DFT results

| Formula | Space group | Theory | Local spin moment on Os [μB] | experiment |
|---|---|---|---|---|
| Os2Sc | P63/mmc | SCAN | 0.00 | - |
| OsCa3LiO6 | R-3c | r2SCAN+D4 | 1.31 | ordered moment 2.2 μB (for Os, neutron powder diffraction) |
| OsNaO3 | Pnma | vdW-DF-cx | 0.67 | ordered moment 1 μB (perovskite, for Os) |
| C14 Os2La | - | PBE+D3 | 0.00 | - |
| β-pyrochlore Os2CsO6 | - | PBE0 | 1.00 | - |
| C14 Os2Y | P63/mmc | revTPSS | 0.00 | - |